Calculated properties

Calculations on neutral antisite calcium on the yttrium sublattice in SrCa2YSe4 in P2/m (32-atom cell) with mBEEF yield a density of states within about 0.4 eV of the Fermi level of 0.241 states/eV per atom.
With vdW-DF3-opt1, we obtain for BaSF(100) in C2/m (8.8 Å film) (remark: doubtful: it includes the strain energy of another functional's geometry) a surface energy of 0.80 J/m2.
Calculations on CaPtAuAl2(100) in P4/nmm (8.6 Å film) with GGA-PBEsol yield a surface energy of 1.18 J/m2.
Calculations on silver at the copper position in Cu2InFeSe4 in I-42m (1 in 8) with r²SCAN yield a density of states within about 0.4 eV of the Fermi level of 0.357 states/eV per atom, a spin polarisation near the Fermi level of -15.71 %, a net spin moment of the cell of 18.28 μB and a largest spin moment on one atom of 3.594 μB.
With r²SCAN, we obtain for Pd substituting for Co (site 4 of 4) in Co8Ge5Si3 in R3 (1 in 16) a density of states within about 0.4 eV of the Fermi level of 0.362 states/eV per atom.
Calculations on In substituting for Sn in Ba3LaSn2O9 in P-3m1 (1 in 4) with GGA-PBEsol yield a substitution energy of 2.50 eV.
With r²SCAN+D3(BJ), we obtain for Ba2TeSeS2 in Pm an energy of mixing from BaSeS and BaTeS in the Cmcm structure of 6.307 meV/atom.
With HSE06, we obtain for a (10-10) film of GaF3 (about 7 Å thick, with Cl for the outermost F) an ionization energy of 9.83 eV.
With HSE06, we obtain for MgHfZn2 in Fm-3m a density of states within about 0.2 eV of the Fermi level of 0.222 states/eV per atom and a mean Fermi velocity of 7.612 10⁵ m/s.
Calculations on germanium(II) telluride (GeTe) in P4/m with AM05 yield a volume of 32.2 Å³/atom. Measurements on GeTe (Fm-3m) find a volume of 27.16 Å³/atom (diffraction).
Calculations on bismuth at the antimony position (site 1 of 2) in Sr8Sb5Te in I-4 (1 in 10) with GGA-PBEsol yield a substitution energy of 0.27 eV.
With HSE06, we obtain for a neutral Na-on-Bi antisite in NaSc2BiO6 in R3 (40-atom cell) a computed gap between filled and empty levels of 0.000 eV, a net spin moment of the cell of 4 μB and a largest spin moment on one atom of 0.854 μB.
With GGA-PBEsol, we obtain for Ag2GeTe3 in Cc a shear modulus (Hill average) of 14.23 GPa, a Young's modulus (Hill average) of 38.61 GPa, a Poisson's ratio (Hill average) of 0.357, a longitudinal speed of sound in a polycrystal of 3.227 km/s, a transverse speed of sound in a polycrystal of 1.522 km/s and an elastic Debye temperature of 163.7 K.
Calculations on iridium at the tantalum position (next to 3 N and 3 O) in gamma-TaNO (1 in 12) with LDA yield a net spin moment of the cell of 2 μB and a largest spin moment on one atom of 0.813 μB.
With PBEsol+DMFT, we obtain for Ti5Co3Al2 in P4/mmm a largest lasting moment of a d shell in the paramagnet of 0.362 μB, a largest instantaneous moment of a d shell of 1.661 μB and a mass enhancement of the quasiparticles of 1.450.
Calculations on a two-dimensional crystal of chromium disulfide (CrS2) in R3m (1 layer) with rMGGAC yield an electron affinity of 5.27 eV.
With PET-OMat-S (machine-learned potential), we obtain for tin at the antimony position in MgPt7Sb2P2 in C2/m (1 in 8) a substitution energy of -0.07 eV.
Calculations on MgZn7O8 in I-4m2 with GGA-PBEsol yield a lattice constant a of 6.448 Å and a lattice constant c of 9.114 Å.
Calculations on Hf2TaSnS8 in P3m1 with HSE06+D3(BJ) yield a density of states within about 0.4 eV of the Fermi level of 0.153 states/eV per atom.
With GGA-PBEsol, we obtain for InAl4PSb4 in I-4 a bulk modulus of 57 GPa.
With MACE-MPA-0 (machine-learned potential), we obtain for a neutral aluminum vacancy (next to 3 Al, 12 Co and 1 Nb) in TaNbCo8Al2 in P3m1 (36-atom cell, from the pure elements) a formation energy of 2.53 eV.
With SevenNet-0 (machine-learned potential), we obtain for Pd3Ni3Ge2Si in P-62m (remark: doubtful: it relaxed to a cell whose proportions differ from the given one's by over 8%) a bulk modulus of 167 GPa.
Calculations on the (110) surface of BeO in F-43m (10.8 Å film) with LDA yield a surface energy of 1.87 J/m2.
Calculations on NiAuIn2(11-20) in P-3m1 (8.3 Å film) with MS0 yield a density of states within about 0.2 eV of the Fermi level of 0.422 states/eV per atom.